DFT results

Crystal	Space group	Theory	Mean atomic volume at room temperature (r²SCAN, lattice vibrations included) [Å3/atom]	experiment
rock-salt TiN	Fm-3m	r2SCAN, at 300 K with vibrations	9.58	volume 9.51 Å³/atom (diffraction)
X2-Sc2SiO5	C2/c	r2SCAN, at 300 K with vibrations	11.83	-